[LDA] cubic cobalt (Co) [Fm-3m]: elastic tensor component C12 = 220.1 GPa, elastic tensor component C44 = 182.3 GPa, maximum local spin moment = 1.618 Bohr magnetons, Poisson's ratio νH in the Hill approximation = 0.295, vL (polycrystal) = 6.787 km s⁻¹, transverse wave speed cT in a polycrystalline solid = 3.662 km s⁻¹ [experiment: C12 160 GPa (298 K), C44 92 GPa (298 K), Poisson's ratio 0.337 (β (fcc), 298 K); Co (P63/mmc): longitudinal speed of sound 5.73 km/s (298 K), transverse speed of sound 3000 m/s; Co (cubic close-packed (fcc), nanocrystalline, Fm-3m): ordered moment 1.8 μB (film, 21.6 nm, for Co, 300 K, SQUID magnetometry)]
[PBEsol] nickel (Ni): elastic tensor component C12 = 183.2 GPa, elastic tensor component C44 = 148.8 GPa, maximum local spin moment = 0.653 Bohr magnetons [experiment: C12 147 GPa (fcc, single crystal), C44 118.5 GPa (298 K), ordered moment 0.6 μB (fcc, for Ni, 0 K, neutron diffraction)]